1. Ruddlesden–Popper Sr3Ti2O7 (I4/mmm), -1.6% biaxial strain in the (001) plane: AK13 theoretical electronic band gap 2.49 eV [observed: unstrained Sr3Ti2O7 (I4/mmm): band gap 3.14 eV (powder, UV-visible diffuse reflectance)]
2. MnAu₂Ga (Fm-3m): r2SCAN meta-GGA mean atomic volume 16.4 A^3/atom
3. TaCo₂Al₃ (P4/mmm): HSE06 hybrid DFT mean atomic volume 12.9 A^3/atom
4. MgCdZnS3 (P3m1), -2.4% biaxial strain in the (0001) plane: DFT (PBEsol) theoretical electronic band gap 1.64 eV
5. MgGeTeO6 (P312): AFQMC cohesive energy E_c 4.544 eV/atom
6. WV3N4 (P3m1): HISS+SOC mean atomic volume 10.6 A^3/atom
7. CsKLi₂Cl₄ (Cmmm): HSE06 hybrid DFT ω_max(Γ) of the simulation cell 215.1 cm-1
8. CdMg₂OTe₂ (C222): r2SCAN meta-GGA ΔE_f -1.01 eV/atom
9. BaSr₃H₄N₄ (Imm2): DFT (PBEsol) (remark: doubtful) static ε_r 14.9
10. W₃NbC₄ (P-6m2): r2SCAN meta-GGA ΔE_f -0.24 eV/atom
11. Sc2Mn2CoNi3 (Fmmm): DFT (PBEsol) (remark: doubtful: it relaxed to a cell whose proportions differ from the given one's by over 8%) ΔE_f -0.21 eV/atom
12. Cu₅Al (F-43m): MACE-MPA-0 (machine-learned potential) (remark: without LO-TO splitting) highest optical phonon frequency at Γ 367 cm-1
13. In₅GaAs₃Sb₃ (P3m1): PET-MAD-S 1.6 (machine-learned potential) bulk modulus B_0 49 GPa
14. Pd₇Zn (Fm-3m): HSE06 hybrid DFT (remark: without LO-TO splitting) highest optical phonon frequency at Γ 236 cm-1
15. LaNi₂B₂C (I4/mmm): DFT (PBEsol) ΔE_f -0.47 eV/atom
16. HfAg₃S₄ (P-43m): PET-OMat-S (machine-learned potential) (remark: without LO-TO splitting) highest optical phonon frequency at Γ 363 cm-1